DFT results

GFN1-xTB (tight binding) predicts that PtS (space group F-43m) has an electronic density of states near the Fermi level (within about 0.2 eV) of 1.069 states/eV per atom, an average Fermi velocity of 4.840 10⁵ m/s and an energy relative to the P42/mmc phase of 633.4 meV per atom.
As measured, unstrained Rh2SnU2 (P4/mbm) has a band gap of 0 eV (metallic, no gap). r2SCAN predicts that tetragonal Rh2SnU2 (space group P4/mbm) (+3% biaxial strain parallel to (001)) has a calculated electronic band gap of 0.0 eV.